DFT results

According to GGA-PBE, IrNiSi2(010) surface [Pmc21] (17.9 Å film) has a work function of 4.7 eV.
At the GGA-PBE level, IrPdSi2(010) surface [Pmn21] (10.8 Å film) shows a work function of 4.9 eV.
In the lab, VSi2 (P6422) shows a work function of 4.63 eV (photoemission in ultrahigh vacuum). At the r²SCAN level, C40 vanadium disilicide(0001) surface (10.6 Å film) (remark: doubtful) shows a work function of 4.1 eV.
At the GGA-PBE level, Hf3NbC4(11-20) surface [R-3m] (4.9 Å film) shows a work function of 3.7 eV.
At the GGA-PBE level, TiMo2(010) surface [Fmmm] (9.1 Å film) shows a work function of 4.5 eV.
According to GGA-PBEsol, Au3Ag(010) surface [C2/m] (7.2 Å film) has a work function of 4.9 eV.
According to GGA-PBEsol, ordered W0.6Mo0.4(110) surface [I4/mmm] (4.4 Å film) has a work function of 4.6 eV.
At the GGA-PBE level, TiCu(11-20) surface [P-6m2] (8.1 Å film) shows a work function of 3.2 eV.
Measurements on MoN (phase not stated) find a work function of 5.33 eV (capacitor top electrode material). According to r²SCAN, the (10-10) surface plane of MoN (molybdenum mononitride) [P63/mmc] (7.4 Å film) has a work function of 4.8 eV.
At the GGA-PBEsol level, an indium-on-tin substitution (In_Sn) in a sheet of SnTiSe4 (25% In) shows a work function of 5.8 eV.
When HfN (Fm-3m) is measured, the work function is 3.7 eV. At the GGA-PBE level, the (11-20) surface of HfN [P63mc] (6.9 Å film) shows a work function of 3.7 eV.
According to LDA, NiAs-type chromium antimonide(11-20) surface [P63/mmc] (8.0 Å film) has a work function of 4.6 eV.
According to LDA, TaWMo2(010) surface [Cmm2] (4.6 Å film) has a work function of 4.5 eV.
At the r²SCAN level, the (11-20) surface of SrGeTeS6 [P312] (9.5 Å film) (remark: doubtful: the cells may differ in a second way, such as a distortion that only some of them made, so their differences needn't come from the stated change) shows a work function of 5.7 eV.
According to GGA-PBE, the (100) surface plane of IrO2 (iridium dioxide) [P42/mnm] (11.4 Å film) has a work function of 6.1 eV.
At the GGA-PBE level, the (010) surface plane of TiSi (titanium monosilicide) [Cmmm] (10.5 Å film) shows a work function of 3.7 eV.
According to GGA-PBE, the (11-20) surface of TaPbS2 [P63/mmc] (4.9 Å film) has a work function of 4.2 eV.
At the GGA-PBE level, V2B3(001) surface [Cmcm] (6.0 Å film) shows a work function of 4.8 eV.
At the LDA level, Ta2NbC3(010) surface [Immm] (6.7 Å film) shows a work function of 4.0 eV.
At the GGA-PBE level, PtPdGe2(100) surface [Pmn21] (7.3 Å film) shows a work function of 4.5 eV.
According to LDA, the (100) surface of WP2 [C2/m] (14.9 Å film) has a work function of 4.9 eV.
At the GGA-PBEsol level, a (001) slab of RhCo2 (about 12 Å thick ({110} on the underlying cubic axes)) shows a work function of 4.5 eV.
At the LDA level, the (010) surface of HfZrWN3 [Imm2] (4.5 Å film) shows a work function of 2.9 eV.
At the GGA-PBEsol level, the (11-20) surface of WRu [R-3m] (6.9 Å film) shows a work function of 4.3 eV.
According to r²SCAN, a (001) slab of Zr2Ag (about 12 Å thick, with Hf for the outermost Zr) has a work function of 3.8 eV.
At the LDA level, Zr3C2(0001) surface [R-3c] (10.7 Å film) shows a work function of 4.4 eV.
At the r2SCAN+rVV10 level, a two-dimensional (2D) nanosheet of MoSeTe [Pmn21] (1 layer) shows a work function of 4.5 eV.
According to GGA-PBEsol, the (001) surface of Hf3S4 [C2/m] (5.6 Å film) has a work function of 3.7 eV.
At the r²SCAN level, ordered NiGe0.5Si0.5(100) surface [P21] (13.7 Å film) shows a work function of 4.7 eV.
At the optB86b-vdW level, a sheet of ZrSe3 [P21/m] (2 layers) shows a work function of 5.3 eV.
According to GGA-PBEsol, a phosphorus-on-sulfur substitution (P_S) in a sheet of MoSSe (25% P) has a work function of 5.6 eV.
At the LDA level, a two-dimensional (2D) nanosheet of NbSnS2Se2 [Cm] (1 layer) (remark: doubtful) shows a work function of 5.6 eV.